Calculated properties

Ni<sub>3</sub>Ca<sub>2</sub>O<sub>6</sub> (No. 12) by r2SCAN+rVV10 -> largest atomic moment 1.60 μB, magnetisation 0.00 T, lead of parallel spins over the best other order -1 meV per magnetic atom
Fe<sub>2</sub>YH<sub>4</sub> (No. 88) by DFT (r2SCAN) -> largest atomic moment 2.53 μB, magnetisation 1.02 T, size of the spin polarisation at Fermi level 45 %, lead of parallel spins over the best other order 117 meV per magnetic atom; vs experimental value: Fe2YH4 (phase not stated): saturation moment per atom 0.523 μB (4.2 K, nominal hydrogen content)
CoFeVGe (No. 216) by DFT (r2SCAN) -> largest atomic moment 1.21 μB, magnetisation 0.50 T, size of the spin polarisation at Fermi level 90 %, lead of parallel spins over the best other order 15 meV per magnetic atom; vs experimental value: CoFeVGe (alloy, Im-3m): saturation moment per atom 0.4481 μB (100 K, magnetization isotherm to 3 T)
iron phosphate (FePO<sub>4</sub>) (No. 15) by r2SCAN+U -> largest atomic moment 3.90 μB, magnetisation 0.00 T, lead of parallel spins over the best other order -24 meV per magnetic atom; vs experimental value: FePO4 (Pnma): ordered moment 4.15 μB (for Fe, at 2 K, by neutron diffraction, on a powder)
NaEuO<sub>5</sub>S (No. 67) by DFT (r2SCAN) (remark: the magnetic order is undecided) -> largest atomic moment 6.03 μB, magnetisation 0.65 T, size of the spin polarisation at Fermi level 100 %, lead of parallel spins over the best other order 0.0 meV per magnetic atom
VTlF<sub>3</sub> (No. 194) by r2SCAN+U -> largest atomic moment 2.20 μB, magnetisation 0.00 T, lead of parallel spins over the best other order -105 meV per magnetic atom
MgUF6 (R-3) by r2SCAN+rVV10 -> largest atomic moment 1.67 μB, magnetisation 0.20 T, lead of parallel spins over the best other order 0.0 meV per magnetic atom
FeCuOF<sub>3</sub> (No. 4) by r2SCAN+rVV10 -> largest atomic moment 3.71 μB, magnetisation 0.00 T, lead of parallel spins over the best other order -83.4 meV per magnetic atom
MnZnO<sub>2</sub> (No. 31) by r2SCAN+U -> largest atomic moment 4.00 μB, magnetisation 0.00 T, lead of parallel spins over the best other order -84 meV per magnetic atom
LiFe4CrO8 (C2/m) by r2SCAN+U -> largest atomic moment 3.95 μB, magnetisation 0.24 T, lead of parallel spins over the best other order -225 meV per magnetic atom; vs experimental value: Li0.5Fe2Cr0.5O4 (alloy, spinel): saturation moment per atom 0.231 μB (0 K)
sodium cobalt oxide Na2CoO3 (Cmme, orthorhombic) by DFT (r2SCAN) -> largest atomic moment 2.75 μB, magnetisation 0.00 T, lead of parallel spins over the best other order -302 meV per magnetic atom
FeCl<sub>2</sub>F (No. 9) by r2SCAN+U+rVV10 -> largest atomic moment 3.89 μB, magnetisation 0.00 T, lead of parallel spins over the best other order -129 meV per magnetic atom
brown-phase CuLa<sub>2</sub>BaO<sub>5</sub> by DFT (PBE) -> largest atomic moment 0.54 μB, magnetisation 0.08 T, lead of parallel spins over the best other order 0.0 meV per magnetic atom; vs experimental value: saturation moment per atom 0.95 μB (La 422-phase, tetragonal P4/mbm, per Cu atom)
PtMn<sub>3</sub>Ge (No. 198) by DFT (r2SCAN) -> largest atomic moment 3.93 μB, magnetisation 1.83 T, size of the spin polarisation at Fermi level 61 %, lead of parallel spins over the best other order 24 meV per magnetic atom
Cu3Mn2O5F (Cm) by r2SCAN+rVV10 -> largest atomic moment 3.35 μB, magnetisation 0.60 T, size of the spin polarisation at Fermi level 100 %, lead of parallel spins over the best other order 57.7 meV per magnetic atom
CrAsO3 (P63mc) by r2SCAN+U -> largest atomic moment 2.40 μB, magnetisation 0.00 T, lead of parallel spins over the best other order -103 meV per magnetic atom
SrMoCl4 (P4/mmm) by rev-vdW-DF2 -> largest atomic moment 0.36 μB, magnetisation 0.00 T, lead of parallel spins over the best other order -5.7 meV per magnetic atom
Fe2CuBe3 (P63/mmc) by DFT (PBE) -> largest atomic moment 2.17 μB, magnetisation 0.84 T, size of the spin polarisation at Fermi level 11 %, lead of parallel spins over the best other order 101 meV per magnetic atom
U<sub>2</sub>CeO<sub>6</sub> (No. 139) by r2SCAN+U -> largest atomic moment 1.56 μB, magnetisation 0.38 T, size of the spin polarisation at Fermi level 100 %, lead of parallel spins over the best other order 14 meV per magnetic atom
UON (No. 216) by DFT (r2SCAN) -> largest atomic moment 0.98 μB, magnetisation 0.31 T, lead of parallel spins over the best other order 32 meV per magnetic atom
KSrCrF6 (R3) by r2SCAN+U (remark: the magnetic order is undecided) -> largest atomic moment 2.41 μB, magnetisation 0.23 T, lead of parallel spins over the best other order -0.2 meV per magnetic atom
Co<sub>2</sub>CuF<sub>6</sub> (No. 12) by r2SCAN+U -> largest atomic moment 2.61 μB, magnetisation 0.57 T, lead of parallel spins over the best other order -24 meV per magnetic atom
KReCl6 (P42/m) by DFT (PBE) -> largest atomic moment 1.15 μB, magnetisation 0.10 T, size of the spin polarisation at Fermi level 100 %, lead of parallel spins over the best other order 9 meV per magnetic atom
MoGaLa<sub>2</sub>O<sub>6</sub> (No. 14) by DFT (r2SCAN) -> largest atomic moment 1.43 μB, magnetisation 0.00 T, lead of parallel spins over the best other order -176 meV per magnetic atom